DFT results

monoclinic Cs3Nb2S11 (C2/c, #15) / PBEsol / volume 29.6 Å³/atom; vs experimental value: Cs3Nb2S11 (P21/c): volume = 29.50 Å³/atom (diffraction)
MnCoBi3 (Cmmm), +1.8% shear strain between [001] and [010] / SOGGA11 / density of states within about 0.2 eV of the Fermi level 0.657 states/eV per atom / spin polarisation near the Fermi level -12.30 % / largest spin moment on one atom 3.666 μB
tetragonal As2CaCu6 (P4/mmm, #123) / HSE06 / density of states within about 0.2 eV of the Fermi level 0.206 states/eV per atom
tetragonal CaCoNiSn2 (I-4m2, #119) / LDA / orbital moment of the most magnetic element 0.061 μB / Poisson's ratio (Hill average) 0.401 / longitudinal speed of sound in a polycrystal 4.034 km/s / transverse speed of sound in a polycrystal 1.643 km/s / elastic Debye temperature 207.8 K
tetragonal HgLi2Se4Si (I-42m, #121) / WC / hole mass (harmonic mean over directions) 1.259 m_e / shear modulus (Hill average) 11.87 GPa / Young's modulus (Hill average) 32.27 GPa / elastic constant C11 56.22 GPa / elastic constant C12 41.78 GPa
rhombohedral Al2InN7Sc4 (R-3m, #166) / MS-PBEl / calculated smallest direct gap 1.897 eV
Ga5Al3P8 (Amm2) / PBEsol / volume 20.2 Å³/atom
FeMnPtPd2Ni3 (Pm), at 1.5 GPa / r2SCAN / density of states within about 0.2 eV of the Fermi level 0.727 states/eV per atom / spin polarisation near the Fermi level -58.89 % / largest spin moment on one atom 3.764 μB
orthorhombic CdCu2Ge3Sr2 (Amm2, #38) / PBEsol / lowest optical phonon at the zone centre (negative if imaginary) 35.60 cm⁻¹
Ba2HgAsBi (Cmc21) / MACE-MPA-0 (machine-learned potential) / shear modulus (Hill average) 14.02 GPa / Young's modulus (Hill average) 35.80 GPa / Poisson's ratio (Hill average) 0.277 / longitudinal speed of sound in a polycrystal 2.587 km/s / transverse speed of sound in a polycrystal 1.438 km/s / elastic Debye temperature 142.8 K
trigonal Al2In (P-3m1, #164) / PET-MAD-S 1.6 (machine-learned potential) / elastic constant C44 7.47 GPa / Poisson's ratio (Hill average) 0.420
trigonal Fe5Pd (P-3m1, #164) / HISS (remark: doubtful: the average over energy may be far from the value at the Fermi level itself, and can even change the other way) / density of states within about 0.2 eV of the Fermi level 0.343 states/eV per atom / spin polarisation near the Fermi level -43.46 %